First-principles data

Formula & Symmetry & Case & Functional & Remark & Result & measured \\
\hline
Al$_2$Ba$_3$Si$_2$(010) & Immm & 5.1 Å film & DFT-PBE & - & mean nearest-neighbour (NN) spacing 2.825 Å; extent of the slab's atomic coordinates along the surface normal 4.773 Å; minimum distance between any two atoms 2.518 Å & - \\
Sb4Se3Te3 & Cm & sheet, 1 layer & PBE+D3(BJ) & - & cleavage energy E$_{cl}$ 0.43 J/m^2 & - \\
Ag$_4$As$_2$Sr(10-11) & R-3m & 3.9 Å film & DFT-PBE & - & mean nearest-neighbour (NN) spacing 2.641 Å; extent of the slab's atomic coordinates along the surface normal 3.423 Å; minimum distance between any two atoms 2.483 Å & - \\
Al$_3$GaO$_6$ & Cm & neutral O vacancy defect (site 2 of 6), 40-atom cell & PBE0@PBE & - & theoretical largest eigenvalue gap in the neighborhood of the Fermi level 4.803 eV; theoretical energy separation between the highest filled and lowest empty states 4.803 eV & Al3GaO6 (alloy, R-3c): band gap = 7.88 eV (film, XPS energy-loss onset) \\
Laves phase Cu$_3$Mg$_2$Si & - & - & DFT-r2SCAN & - & volume 14.0 Å³ per atom & - \\
rock-salt ScN & Fm-3m & (110) surface, 9.6 Å film & optB88-vdW & doubtful: it includes the strain energy of another functional's geometry & surface formation energy 2.95 J/m^2 & - \\
Ga2AlAs3 & Imm2 & (010) surface, 18.3 Å film & vdW-DF-cx & - & E$_{vac}$ − E$_{CBM}$ 4.25 eV & - \\
CMgSSn(11-20) & R3m & 3.8 Å film & DFT (LDA) & - & ionization potential 5.40 eV & - \\
rhombohedral BiI3 & R-3 & sheet, 3 layers & PBE+D3(BJ) & - & cleavage energy E$_{cl}$ 0.22 J/m^2 & - \\
Al$_2$Ga & C2/c & neutral antisite Al on the Ga sublattice, 36-atom cell & DFT-PBEsol & - & average DOS within approximately ±0.4 eV of the Fermi level 0.417 states/eV per atom & - \\
GeN$_4$SiSn & Pm & - & DFT-PBEsol & - & theoretical largest eigenvalue gap in the neighborhood of the Fermi level 1.467 eV; theoretical energy separation between the highest filled and lowest empty states 1.467 eV & - \\
GeO$_8$Si$_2$Sn & C2 & - & DFT-r2SCAN & doubtful: it includes the strain energy of another functional's geometry & mixing enthalpy with respect to C2221 SiGeO$_4$ and C2221 SnSiO$_4$ 0.773 meV/atom & - \\
Al4SiO8 & C2/m & - & HSE06@PBE & - & theoretical largest eigenvalue gap in the neighborhood of the Fermi level 6.382 eV; theoretical energy separation between the highest filled and lowest empty states 6.382 eV & Al4SiO8 (mullite, Pbam): band gap = 7.7 eV (single crystal, 2:1-mullite) \\
N$_6$Nb$_2$Ta$_3$V & P3 & - & RPBE & - & volume 11.5 Å³ per atom & - \\
SnSiGe2 & Cm & - & DFT-r2SCAN & - & volume 24.7 Å³ per atom & - \\
AlLiO$_2$(001) & P4$_1$2$_1$2 & 11.0 Å film & DFT-HSE06 & - & E$_{vac}$ − E$_{CBM}$ 2.01 eV & - \\
Hf$_2$O$_8$SiSn & I-4m2 & substitutional Ga impurity at the Si site, 1 in 4 & DFT-PBE & - & net spin magnetic moment per cell 0.969 Bohr magnetons; largest atomic spin magnetic moment 0.095 Bohr magnetons & - \\
C$_2$NbTa(11-20) & P-6m2 & 7.4 Å film & DFT-PBEsol & - & average DOS within approximately ±0.2 eV of the Fermi level 0.519 states/eV per atom & - \\
Na$_2$O$_4$TaZn & P-6m2 & neutral Ta vacancy defect, 32-atom cell, from the pure elements & DFT-PBEsol & doubtful: it includes the strain energy of another functional's geometry & formation energy E$_f$ 3.68 eV & - \\
GaAlNAs & P3m1 & (11-20) surface, 5.4 Å film & LDA+SOC & - & theoretical band gap E$_g$ 0.43 eV & - \\
In5AlN6 & P3m1 & C substituting for N (site 1 of 6), 1 in 18 & DFT-r2SCAN & doubtful & net spin magnetic moment per cell 0.126 Bohr magnetons; largest atomic spin magnetic moment 0.046 Bohr magnetons & - \\
K$_2$Se$_3$ & Cc & substitutional Sb impurity at the Se site (5-fold site), 1 in 18 & DFT-PBEsol & - & net spin magnetic moment per cell 1 Bohr magnetons; largest atomic spin magnetic moment 0.204 Bohr magnetons & - \\
CoFeNi$_2$ & P4mm & - & PET-OMat-S (machine-learned potential) & - & polycrystalline shear modulus in the Voigt-Reuss-Hill approximation 72.87 GPa; Hill-averaged Young's modulus 192.1 GPa; elastic constant C$_{11}$ 323.7 GPa; elastic constant C$_{12}$ 64.82 GPa; elastic constant C$_{13}$ 138.5 GPa; elastic constant C$_{33}$ 253.2 GPa & - \\
CuSn3O4 & P4mm & Sb substituting for Sn (site 3 of 3), 1 in 12 & rev-vdW-DF2 & - & average DOS within approximately ±0.4 eV of the Fermi level 0.126 states/eV per atom & - \\